Simulation summary

When NbO2 (space group Fm-3m) (at 6 GPa) is calculated with LDA, the density of electronic states g(E) within roughly 0.2 eV on either side of the Fermi level is 1.128 states/eV per atom and the average v_F is 1.967 10⁵ m/s. When B6N5As (space group Cm) is calculated with PBE+D3(BJ), the D_calc is 2.523 g/cm^3, the average nearest-neighbor distance ⟨d_NN⟩ is 1.497 Å, the a-axis lattice constant is 13.11 Å, the b is 2.551 Å, the unit cell dimension c is 9.095 Å and the conventional unit-cell parameter β is 114.7 °. We ran PET-OMAD-S (machine-learned potential) on SnSi5 (space group Imm2) (-3% biaxial strain in the (001) plane) and found that its average volume per atom is 21.3 Å3/atom. We ran PBE on In2AlAsSb2 (space group P3m1) (at 6 GPa) (remark: without LO-TO splitting) and found that its maximum zone-center phonon frequency (no LO-TO splitting) is 371 cm⁻¹. We ran PBE on TiAl3-type Ga3Ta and found that its computed band-gap energy is 0.00 eV. In the lab, unstrained MgSiN2 (wurtzite-derived orthorhombic, Pna21) shows a highest zone-centre phonon of 1026 cm⁻¹ (powder, Raman). We ran PBEsol on β-NaFeO2-type MgSiN2 (-1.2% (010) biaxial strain) (remark: without LO-TO splitting) and found that its maximum zone-center phonon frequency (no LO-TO splitting) is 959 cm⁻¹. When Bi2LiKO6 (space group R32) is calculated with HSE06@PBE, the computed band-gap energy is 0.88 eV. In experiments on ZnS (phase not stated), the hole mass is 0.57 m_e (weighted average). We ran mBJ on 4H-ZnS (space group P63mc) and found that its harmonic mean of the directional hole effective masses is 0.599 m0. When AlGa2As2P (space group I-4m2) is calculated with PBE, the D_calc is 4.237 g/cm^3, the average nearest-neighbor distance ⟨d_NN⟩ is 2.440 Å, the a-axis lattice constant is 4.005 Å, the unit cell dimension c is 16.97 Å and the average of the 4 shortest interatomic distances from the P site is 2.412 Å. We ran PBE on AlGa4As3Sb2 (space group Cm) ((001)-plane biaxial strain: +1.6%, cell clamped out of plane) and found that its average nearest-neighbor distance ⟨d_NN⟩ is 2.550 Å, its min. Al–1NN distance is 2.527 Å and its first-shell Al bond distance (max.) is 2.700 Å. When GeSe (Pnma) is measured, the volume is 22.91 Å³/atom (diffraction). When rock-salt GeSe is calculated with PBEsol, the average volume per atom is 21.5 Å3/atom. When Ta2N3 (space group P-3m1) is calculated with PBE, the density of electronic states g(E) within roughly 0.2 eV on either side of the Fermi level is 0.376 states/eV per atom. In the lab, CrLaO3 (Pnma) shows a formation enthalpy of -1536 kJ/mol, or -3.184 eV/atom (298.15 K, from solid-state cell emf measured at 875-1175 K). We ran LDA on CrLaO3 (space group Pm-3m) (remark: not the ground state; doubtful: it includes the strain energy of another functional's geometry) and found that its heat of formation is -3.00 eV atom⁻¹. When a sheet of TeI (+0.75% biaxial strain in its plane) is calculated with HSE06@PBE, the computed direct band gap is 1.517 eV. When Mo2WTaSe8 (space group P3m1) (+1% (0001) biaxial strain) is calculated with PBE+D3(BJ), the (0001) out-of-plane strain is -0.350 %. We ran PBEsol on RuCoPtSi6 (space group Imm2) and found that its average volume per atom is 14.5 Å3/atom. When ZrSnS3Se (space group P3m1) (at 6 GPa) is calculated with PBE+D3(BJ), the volumetric change is -10.96 %. As measured, Pt2Y (Fd-3m) has a = 7.59 Å (diffraction). We ran PBEsol on Pt2Y (space group Fd-3m) and found that its D_calc is 14.56 g/cm^3, its average nearest-neighbor distance ⟨d_NN⟩ is 2.838 Å, its a-axis lattice constant is 7.590 Å and its average of the 16 shortest interatomic distances from the Y site is 3.182 Å. We ran LDA on a sheet of Mo2S3Se (remark: doubtful) and found that its ionisation energy is 6.23 eV. When Zn7S4Se3 (space group R3m) (-0.8% (0001) biaxial strain) is calculated with PBEsol, the average volume per atom is 20.3 Å3/atom. Experiment gives Ge2N2O (Cmc21) a volume of 13.68 Å³/atom (diffraction). When Ge2N2O (space group Cmc21) is calculated with SevenNet-0 (machine-learned potential), the average volume per atom is 14.3 Å3/atom. When ReMoSe4 (space group P-6m2) (pressurized to 1 GPa) is calculated with PBE, the computed band-gap energy is 0.00 eV. We ran PBEsol on NiAs-type MoN (uniaxially strained by +3% along [11-20], zero transverse strain) and found that its average nearest-neighbor distance ⟨d_NN⟩ is 2.173 Å, its min. N–1NN distance is 2.173 Å and its first-shell N bond distance (max.) is 2.181 Å. We ran PBE on NbYMg2O6 (space group Cc) (remark: doubtful) and found that its harmonic mean of the directional hole effective masses is 4.082 m0. When TaSeTe (space group P3m1) is calculated with PBE+D3(BJ), the computed band-gap energy is 0.00 eV. When Zn4SeTe3 (space group R3m) (+0.75% uniaxial deformation along [0001]) is calculated with PBE, the mean transverse strain ε_trans is -0.167 %. When Cr2YRbO6 (space group P4/mmm) (-3.6% uniaxial deformation along [100]) is calculated with RPBE (remark: doubtful: it includes the strain energy of another functional's geometry), the total energy per atom referenced to zero strain is 13.24 meV atom⁻¹. When ZrMoN2 (space group P-6m2) (+0.5% biaxial strain in the (0001) plane) is calculated with PBE, the average volume per atom is 13.0 Å3/atom. When HgFe2P2O8 (space group Fddd) is calculated with PBE+U, the a-axis lattice constant is 7.060 Å, the b is 11.63 Å and the unit cell dimension c is 16.34 Å. When Mo2W2TaC5 (space group P3m1) (sheared by +4.5% between the [1-100] and [0001] axes) is calculated with PBE, the average nearest-neighbor distance ⟨d_NN⟩ is 2.164 Å, the min. Mo–1NN distance is 2.135 Å and the first-shell Mo bond distance (max.) is 2.269 Å. When SnHfS4 (space group P-4m2) is calculated with MACE-MPA-0 (machine-learned potential), the heat of formation is -0.74 eV atom⁻¹. We ran WC on SiGe5N8 (space group Pm) (-0.75% uniaxial deformation along [001]) and found that its computed band-gap energy is 2.51 eV.